First-principles data

crystal  space group  case  functional  remark  result  observed
Na2PdS2  Cmc21  -  HSE06+D3  -  theoretical smallest direct gap 2.68 eV; theoretical SOC-corrected band gap 2.08 eV; mass density 3.87 g cm⁻³; decomposition energy (negative if stable) -33 meV/atom  -
Rb3Y(BO3)2  P-3m1  -  hybrid DFT (HSE06)  -  theoretical smallest direct gap 4.52 eV; theoretical SOC-corrected band gap 4.52 eV  -
Mn₃Sn(PO₄)₄  Pm  -  r²SCAN+U  -  theoretical smallest direct gap 0.54 eV  -
Ba₃BP₃O₁₂  Ibca  -  PBE0  -  theoretical smallest direct gap 7.64 eV; theoretical SOC-corrected band gap 7.63 eV; mass density 4.12 g cm⁻³; decomposition energy (negative if stable) 3 meV/atom  density 4.209 g/cm³ (orthorhombic, calculated from X-ray cell)
Sr₂OTe  P4/nmm  -  hybrid DFT (HSE06)  -  theoretical smallest direct gap 1.97 eV; theoretical SOC-corrected band gap 1.89 eV  -
Y₃GaS₆  Cmc2₁  -  hybrid DFT (HSE06)  -  theoretical smallest direct gap 3.08 eV  band gap 2.88 eV (powder, optical absorption edge)
monoclinic HfMo₂O₈  C2/c  -  hybrid DFT (HSE06)  -  theoretical smallest direct gap 4.45 eV; theoretical SOC-corrected band gap 4.38 eV  -
Cd2Zn2TeS3  C2  -  hybrid DFT (HSE06)  -  theoretical smallest direct gap 2.15 eV  -
BaGa₂I₆  R3  -  hybrid DFT (HSE06)  -  theoretical smallest direct gap 3.55 eV  -
olivine-type CaMgGeO₄  -  -  hybrid DFT (HSE06)  -  theoretical smallest direct gap 5.56 eV; theoretical SOC-corrected band gap 5.56 eV  -
titanite-type CaAlSiO₄F  -  -  r²SCAN0  -  theoretical smallest direct gap 8.58 eV; mass density 3.49 g cm⁻³; decomposition energy (negative if stable) -1 meV/atom  -
LiCaN  Pnma  -  hybrid DFT (HSE06)  -  theoretical smallest direct gap 2.40 eV  -
Ba₂WO₅  Pnma  -  hybrid DFT (HSE06)  -  theoretical smallest direct gap 4.42 eV; theoretical SOC-corrected band gap 4.33 eV; mass density 7.28 g cm⁻³; decomposition energy (negative if stable) -21 meV/atom  band gap 3.9 eV (powder, UV-vis diffuse reflectance)
MgZn₂O₃  Cmc2₁  -  hybrid DFT (HSE06)  -  theoretical smallest direct gap 3.43 eV  MgZn2O3 (alloy, P63mc): band gap 3.99 eV (film, optical transmission)
vacancy-ordered double perovskite Rb2SnCl6  Fm-3m  -  hybrid DFT (HSE06)  -  theoretical smallest direct gap 3.89 eV  optical gap 4.42 eV (powder, diffuse reflectance)
wurtzite-stannite Cu₂ZnGeS₄  Pmn2₁  -  hybrid DFT (HSE06)  -  theoretical smallest direct gap 1.83 eV; theoretical SOC-corrected band gap 1.83 eV; mass density 4.31 g cm⁻³; decomposition energy (negative if stable) -14 meV/atom  smallest direct gap 2.38 eV (300 K, electrolyte electroreflectance), band gap 2.07 eV (wurtz-stannite, indirect, E parallel to a, extrapolated to 0 K, polarised optical absorption), density 4.37 g/cm³ (orthorhombic, experimental density)
CuGeAsS  Pca2₁  -  hybrid DFT (HSE06)  -  theoretical smallest direct gap 1.24 eV; theoretical SOC-corrected band gap 0.99 eV  -
monoclinic SiP₂O₇  -  -  hybrid DFT (HSE06)  -  theoretical smallest direct gap 8.33 eV  -
In₄(P₂S₆)₃  P2₁/c  -  hybrid DFT (HSE06)  -  theoretical smallest direct gap 2.62 eV  -
Au₃PSe₂S₂  Pmn2₁  -  hybrid DFT (HSE06)  -  theoretical smallest direct gap 1.70 eV  -
AlSb  F-43m  -  HSEsol  -  theoretical smallest direct gap 2.36 eV; theoretical SOC-corrected band gap 1.45 eV; mass density 4.29 g cm⁻³; decomposition energy (negative if stable) -262 meV/atom  smallest direct gap 2.22 eV (single crystal, 300 K, p-type, electroreflectance), band gap 1.63 eV (zincblende), density 4.218 g/cm³ (sphalerite)
HoOF  R-3m  -  hybrid DFT (HSE06)  4f levels left out  theoretical smallest direct gap 6.77 eV; theoretical SOC-corrected band gap 6.74 eV  -
ZnInGaTeS₃  P2/m  -  r²SCAN+rVV10  -  theoretical smallest direct gap 1.66 eV  -
ScInS₃  R3m  -  hybrid DFT (HSE06)  -  theoretical smallest direct gap 2.42 eV  -
ZrP₂O₆F₂  P3̄m1  -  HSE06+D3  -  theoretical smallest direct gap 6.09 eV; theoretical SOC-corrected band gap 6.09 eV; mass density 3.17 g cm⁻³; decomposition energy (negative if stable) -34 meV/atom  -
Sr2MgGe2O7  P-421m  -  hybrid DFT (HSE06)  -  theoretical smallest direct gap 5.60 eV; mass density 4.24 g cm⁻³; decomposition energy (negative if stable) -18 meV/atom  -
VBO4  P21  no spin  DFT (r2SCAN)  -  theoretical smallest direct gap 3.39 eV  -
TlTeI₃  P1  -  hybrid DFT (HSE06)  -  theoretical smallest direct gap 2.23 eV; theoretical SOC-corrected band gap 1.92 eV  -
Pb₃P₄O₁₃  P1̄  -  HSE06+D3  -  theoretical smallest direct gap 5.57 eV; mass density 5.81 g cm⁻³; decomposition energy (negative if stable) -2 meV/atom  -
MgBe₂N₂  P3̄m1  -  DFT (r2SCAN)  -  theoretical smallest direct gap 5.83 eV  -
Hf₂TiO₆  C2/c  -  hybrid DFT (HSE06)  -  theoretical smallest direct gap 4.86 eV  -
MgHgZn2Se4  I-42m  -  DFT (r2SCAN)  -  theoretical smallest direct gap 1.45 eV  -